{"compound": "δ2-MoN", "system": "(0001) in-plane biaxial strain of +2.25%", "method": "DFT (r2SCAN)", "volume [Å³ per atom]": 10.3, "experimental value": "unstrained MoN (P63mc): volume = 10.01 Å³/atom (diffraction)"}
{"compound": "HfSnS4", "system": "sheet", "method": "DFT (r2SCAN)", "ionization potential [eV]": 6.86}
{"compound": "Ga2Al3N2As3", "space_group": "R3m", "method": "PET-MAD-S 1.6 (machine-learned potential)", "volume [Å³ per atom]": 17.6}
{"compound": "ferrite (Fe)", "method": "WC", "net magnetic moment [μB per atom]": 2.14, "experimental value": "saturation moment per atom = 2.2 μB (bulk)"}
{"compound": "cubic BaTiO3", "space_group": "Pm-3m", "system": "+1.5% biaxial strain in the (110) plane", "method": "DFT (PBEsol)", "density [g/cm³]": 5.993, "mean distance to the nearest neighbour [Å]": 2.162, "shortest distance from Ti to its first shell of neighbours [Å]": 1.999, "longest distance from Ti to its first shell of neighbours [Å]": 2.022, "strain normal to the (110) plane [%]": -0.837, "experimental value": "unstrained BaTiO3 (cubic, Pm-3m): density = 6.02 g/cm³"}
{"compound": "Co3Ni5Si8", "space_group": "Pm", "system": "under uniaxial strain of +2% in the [001] direction, other dimensions fixed", "method": "DFT (PBE)", "mean distance to the nearest neighbour [Å]": 2.295, "shortest distance from Co to its first shell of neighbours [Å]": 2.267, "longest distance from Co to its first shell of neighbours [Å]": 2.790}
{"compound": "Li2TaNbO6", "space_group": "R3", "system": "-2.25% uniaxial strain along [0001]", "method": "DFT (PBEsol)", "energy relative to the unstrained cell [meV/atom]": 3.674, "uniaxial stress, positive in tension [GPa]": -4.767}
{"compound": "Ge3Zr2HfO9", "space_group": "P-3m1", "method": "PW91", "hole mass (harmonic mean over directions) [m_e]": 1.836}
{"compound": "SnC", "space_group": "P63mc", "method": "LAK", "volume [Å³ per atom]": 16.6}
{"compound": "InGa3Al2Sb6", "space_group": "Cm", "method": "PET-MAD-S 1.6 (machine-learned potential)", "lowest optical phonon at the zone centre (negative if imaginary) [cm⁻¹]": 37.14}
{"compound": "AlN", "system": "sheet", "method": "DFT (PBE)", "calculated band gap [eV]": 3.02}
{"compound": "ordered Hf0.25Ti0.75O2", "space_group": "Cm", "system": "(100) in-plane biaxial strain of +1%", "method": "DFT (PBEsol)", "hole mass (harmonic mean over directions) [m_e]": 1.361, "energy relative to the unstrained cell [meV/atom]": 1.587, "mean in-plane stress, positive in tension [GPa]": 2.036}